First-principles data

CaGe$_2$PdRh (#119)
functional: DFT-PBEsol
lowest optical phonon at the zone centre (negative if imaginary): 124.3 cm⁻¹
resistivity from phonons at 300 K (in the basal plane): 27.25 μΩ cm
resistivity from phonons at 300 K (along c): 20.71 μΩ cm
electron-phonon coupling constant λ: 0.355
electrons' mean free path at 300 K: 6.429 nm

MnCo2Ge (Fm-3m), at 5 GPa
functional: PET-OMat-S (machine-learned potential)
remark: without LO-TO splitting
highest zone-center phonon: 277 cm-1

CdGdGe$_2$Pt (#119)
functional: DFT-r2SCAN
bulk modulus: 107 GPa

S$_4$VW (#38), keeping the NbWS$_4$ lattice
functional: r2SCAN+SOC
density of states within about 0.2 eV of the Fermi level: 0.232 states/eV per atom
largest spin moment on one atom: 1.046 μB
largest orbital moment on one atom, in size: 0.006 μB

Mo2SSeTe2 (R3m)
functional: r2SCAN+rVV10
remark: doubtful: it includes the strain energy of another functional's geometry
formation energy: -0.54 eV/atom

BaCdO$_2$ (#166)
functional: PET-OMAD-S (machine-learned potential)
remark: without LO-TO splitting
highest zone-center phonon: 397 cm-1

GeSiSn$_2$ (#5)
functional: rev-vdW-DF2
calculated band gap: 0.00 eV

LaOsSi$_3$ (#42)
functional: PET-OMAD-S (machine-learned potential)
volume: 17.8 Å³/atom

Cl$_4$MoOTl (#5)
functional: rVV10
hole mass (harmonic mean over directions): 1.125 m_e
shear modulus (Hill average): 12.21 GPa
Young's modulus (Hill average): 30.80 GPa
largest spin moment on one atom: 0.457 μB
Poisson's ratio (Hill average): 0.261

BeCd$_6$S$_7$ (#160)
functional: AM05
remark: doubtful: it includes the strain energy of another functional's geometry
formation energy: -0.57 eV/atom

Sr2AlNbO6 (I4/m), +1.2% uniaxial strain along [110]
functional: DFT-HSE06
calculated band gap: 4.52 eV

potassium hexafluoronickelate(IV) (K$_2$NiF$_6$) (#225)
functional: PET-OMat-S (machine-learned potential)
volume: 15.6 Å³/atom

CaGeSiZn$_2$ (#63)
functional: DFT-r2SCAN
density: 4.873 g/cm³
mean distance to the nearest neighbour: 2.599 Å
lattice constant a: 5.992 Å
lattice constant b: 10.34 Å
lattice constant c: 5.972 Å
mean distance from Si to its 5 nearest neighbours: 2.473 Å

AsCo$_2$O$_8$P (#2)
functional: vdW-DF3-opt1
volume: 10.0 Å³/atom

CdHg2Zn3Te6 (P3m1)
functional: Stillinger-Weber (force field)
shear modulus (Hill average): 18.51 GPa
Young's modulus (Hill average): 49.25 GPa
elastic constant C11: 79.92 GPa
elastic constant C12: 37.51 GPa
elastic constant C13: 32.30 GPa
elastic constant C33: 72.17 GPa

CaMgGa3 (I-4m2)
functional: DFT-PBEsol
lowest optical phonon at the zone centre (negative if imaginary): 88.90 cm⁻¹
resistivity from phonons at 300 K (in the basal plane): 13.03 μΩ cm
resistivity from phonons at 300 K (along c): 23.82 μΩ cm
electron-phonon coupling constant λ: 0.299
electrons' mean free path at 300 K: 13.35 nm

NbSi (#221)
functional: RPA@r2SCAN
energy relative to the Cmcm structure: 408.6 meV/atom

Al$_2$CuTi (#123)
functional: EAM (force field)
remark: doubtful: it relaxed to a cell whose proportions differ from the given one's by over 8%
shear modulus (Hill average): 35.57 GPa
Young's modulus (Hill average): 92.68 GPa
elastic constant C11: 110.8 GPa
elastic constant C12: 75.03 GPa
elastic constant C13: 59.96 GPa
elastic constant C33: 98.60 GPa

Au$_3$PbSr$_2$ (#166)
functional: PET-OMat-S (machine-learned potential)
bulk modulus: 50 GPa

zinc selenide (ZnSe) (#160), keeping the ZnS lattice
functional: HISS+SOC
calculated band gap: 3.51 eV
expt.: unstrained ZnSe (zincblende, F-43m): band gap 2.67 eV

AuF (I4/mmm)
functional: rVV10
calculated band gap: 0.00 eV

BaBiO3 (R3)
functional: DFT-r2SCAN
volume: 18.2 Å³/atom
expt.: BaBiO3 (C2/m): volume 16.42 Å³/atom (diffraction)

Ag$_2$La$_2$S$_3$Se$_3$Sr$_2$ (#8)
functional: PET-OMAD-S (machine-learned potential)
volume: 25.7 Å³/atom

CrB-type strontium monosilicide
functional: DFT-PBEsol
formation energy: -0.52 eV/atom
expt.: formation enthalpy -103.4 kJ/mol (powder, 298 K, Knudsen effusion mass spectrometry and weight loss)

F$_5$KZr (#71), -1.5% (001) biaxial strain
functional: DFT-r2SCAN
volume: 19.6 Å³/atom
expt.: unstrained F5KZr (P-1): volume 13.64 Å³/atom (293 K, diffraction)

MoPt$_2$ (#71), (100) in-plane biaxial strain of +1.6%, no out-of-plane cell relaxation
functional: HISS
density of states within about 0.2 eV of the Fermi level: 0.474 states/eV per atom
mean Fermi velocity: 6.730 10⁵ m/s
energy relative to the unstrained cell: 17.51 meV/atom
mean in-plane stress, positive in tension: 11.41 GPa

Mo2Ge (P4/nmm), on the lattice of Ti2Ge
functional: DFT-PBEsol
remark: without LO-TO splitting
highest zone-center phonon: 267 cm-1

C$_4$Ta$_2$VW (#65)
functional: DFT-r2SCAN
density: 12.80 g/cm³
mean distance to the nearest neighbour: 2.176 Å
lattice constant a: 6.189 Å
lattice constant b: 8.748 Å
lattice constant c: 3.090 Å
mean distance from the V site to its 6 nearest neighbours: 2.167 Å

TaCu3 (P4/mmm)
functional: BEEF-vdW
volume: 13.9 Å³/atom

AuHfScZn (#99)
functional: PET-OMAD-S (machine-learned potential)
remark: without LO-TO splitting
highest zone-center phonon: 218 cm-1

B$_6$Nb$_2$W (#166)
functional: RPA@r2SCAN
formation energy: -0.51 eV/atom

As$_3$Ga$_5$P$_2$ (#119)
functional: N12-SX
calculated smallest direct gap: 2.044 eV
expt.: GaAs0.6P0.4 (alloy, F-43m): band gap 1.91 eV (300 K)